Simulation summary

1. sphalerite (ZnS), P = 1.5 GPa: HSE06@PBE calculated smallest direct gap 3.495 eV; vs measured: ZnS (zincblende, F-43m) at ambient pressure: band gap 3.8 eV (direct)
2. tetragonal CsO$_{2}$: PBE+D3 volume 25.3 Å³/atom; vs measured: volume 24.55 Å³/atom (diffraction)
3. Ag3 Mg4 Tl1 [Im$\bar{3}$m, #229]: RPBE volume 20.8 Å³/atom
4. antifluorite Be$_{2}$C, (001) biaxial strain, ε = -3%: LDA calculated smallest direct gap 3.918 eV